First-principles data

Calculations on tetragonal magnesium tin oxide MgSn5O6 (P4mm) (ε_biax = +1% in the (001) plane) with MACE-MPA-0+D3(BJ) (machine-learned potential) yield a volume of 18.0 A^3/atom.
Calculations on orthorhombic InB3N2As2 (Pmm2) with r2SCAN+rVV10 yield a volume of 15.1 A^3/atom.
Calculations on rhombohedral gold copper antimonide Au2CuSb4 (R-3m) with HSE06 hybrid DFT yield a volume of 23.8 A^3/atom.
With r2SCAN+D3(BJ), we obtain for CuSiO3 (Pmma) (-2.4% biaxial strain in the (001) plane) (remark: not the ground state) a volume of 11.0 A^3/atom. In the lab, unstrained CuSiO3 (R-3) shows a volume of 15.50 Å³/atom (diffraction).
With r2SCAN meta-GGA, we obtain for monoclinic intermetallic Au8Zn3 (C2/m) a volume of 16.6 A^3/atom.
With HSE06 hybrid DFT, we obtain for CsKCuBrCl6 (I-4m2) (remark: doubtful: the cell may not be fully relaxed) a volume of 31.0 A^3/atom.
Calculations on Sc3RuCoAl3Ga (P-6) with PET-OMat-S (machine-learned potential) yield a volume of 16.9 A^3/atom.
Calculations on cubic intermetallic W3Pt (Pm-3n) (ε_biax = -1% in the (001) plane) with PET-OMAD-S (machine-learned potential) yield a volume of 15.3 A^3/atom.